Calculated properties

DFT (PBE) run on Ba2SrHf3O9 (No. 123) finished: calculated minimum direct band gap = 3.839 eV
HSE06@PBE run on Ga2AlN3 (No. 156) finished: calculated minimum direct band gap = 3.688 eV; vs experimental value: Ga2AlN3 (alloy, P63mc): band gap = 4.09 eV (film, photoluminescence peak)
DFT (PBE) run on Ti2N2ClBr (Pmm2) finished: calculated minimum direct band gap = 0.622 eV
PBE0 run on Na2O (No. 224) finished: calculated minimum direct band gap = 2.508 eV
r2SCAN0 run on wurtzite InN (P63mc) finished: calculated minimum direct band gap = 1.420 eV; vs experimental value: band gap = 0.7 eV (photoluminescence)
HSE06@PBE run on WMoS2Te2, sheet, +1.2% biaxial strain in its plane finished: calculated minimum direct band gap = 1.543 eV
GW (G0W0 from PBE) run on BaTiO3 (No. 38), +2.4% biaxial strain in the (001) plane finished: calculated minimum direct band gap = 4.125 eV; vs experimental value: unstrained BaTiO3 (tetragonal, P4mm): smallest direct gap = 3.05 eV (single crystal, 298 K, from k^2 extrapolation, optical absorption edge)
DFT (r2SCAN) run on ScInO3 (No. 155), +2% biaxial strain in the (0001) plane, other dimensions held finished: calculated minimum direct band gap = 3.386 eV